Experiment gives AlAs (F-43m) a volume of 22.67 Å³/atom (diffraction). PET-OMat-S (machine-learned potential) gives NiAs-type AlAs an average volume per atom of 19 Å^3/atom.
GGA-PBEsol predicts that a neutral F vacancy defect in cubic CaF2 (24-atom cell, Ca-rich growth conditions) has a formation enthalpy of 0.7 eV.
GGA-PBEsol gives an ultrathin sheet of B8C4Se3Te an avg. NN distance rNN of 1.751 Å, a thickness between the outermost atoms of 3.425 Å, a unit cell dimension a of 5.881 Å, a mean nearest-neighbour (NN) distance of tellurium for a coordination number of 3 of 2.374 Å and a mean nearest-neighbour (NN) distance of selenium for a coordination number of 3 of 1.990 Å.
PBE+D3(BJ) predicts that a neutral Se vacancy defect (site 2 of 3) in ordered GaSe0.75S0.25 (space group P3m1, no. 156) (biaxially strained by +2% in the (0001) plane, cell of 32 atoms) has a calculated energy gap between occupied and unoccupied states of 0.292 eV.
GGA-PBE gives As substituting for P (next to 3 Ga and 1 In) in InGa2P3 (space group Cm) (under -3.6% of biaxial strain in the (11-20) plane ({110} on the underlying cubic axes), 1 in 12) a unit cell dimension a of 6.677 Å, a lattice parameter b of 4.122 Å, a lattice parameter c of 9.479 Å, a ⟨dNN⟩ (dopant site, 4-fold coordination) of 2.489 Å and a volumetric strain based on volume per atom of 0.608 %.
vdW-DF-C09 gives Ti2Mo2CN (space group I-4m2) an electronic density of states near the Fermi level (within about 0.2 eV) of 0.794 states/eV per atom.
MACE-MPA-0+D3(BJ) (machine-learned potential) predicts that a substitutional Zn impurity at the In site in GaInSSe (space group R3m, no. 160) (1 out of 7) has a substitution energy E_sub of 0.0 eV.
HSE06 predicts that tetragonal LaO4V (100) (space group I41/amd, no. 141) (t_film = 11.3 Å) has a calculated minimum direct energy gap of 4.585 eV.
When bulk Cl2Mg (R-3m) is measured, the band gap is 7.5 eV (estimated from Cl K X-ray emission and absorption spectra). LDA predicts that an ultrathin sheet of CdI2-type Cl2Mg (thickness of 3 layers) has a calculated minimum direct energy gap of 5.408 eV.
PET-OMat-S (machine-learned potential) gives AsPTa (100) (space group C2/m, no. 12) (t_film = 8.0 Å) a surface energy per unit area of 1.2 J/m².
GGA-PBEsol predicts that alpha-cristobalite O2Si (001) (t_film = 5.3 Å) has an avg. NN distance rNN of 1.570 Å, a slab thickness between the outermost nuclei of 3.695 Å and a separation of the closest pair of atoms of 1.523 Å.
In experiments on bulk F2Pb (CaF2 type, Fm-3m), the band gap is 5.0 eV (approximate). HSE06@PBE predicts that F2Pb (111) (space group Fm-3m, no. 225) (t_film = 10.4 Å) has a calculated minimum direct energy gap of 5.736 eV.
GGA-PBE predicts that C6Si5Sn (space group R3, no. 146) has a unit cell dimension a of 5.504 Å and a lattice parameter c of 15.64 Å.
As measured, Au (Fm-3m) has a mean surface energy of 1.4 J/m² (solid-vapor). LDA gives the (111) surface of Au (space group Fm-3m) (7.2 Å film) (remark: doubtful: it includes the strain energy of another functional's geometry) a surface energy per unit area of 1.2 J/m².
HSE06 gives Cd5S3SeTe (11-20) (space group R3m, no. 160) (t_film = 8.5 Å) a calculated bandgap of 2.3 eV.
GGA-PBEsol gives Cl2Zn (010) (space group Pna21, no. 33) (t_film = 11.7 Å) an EA of 3.9 eV.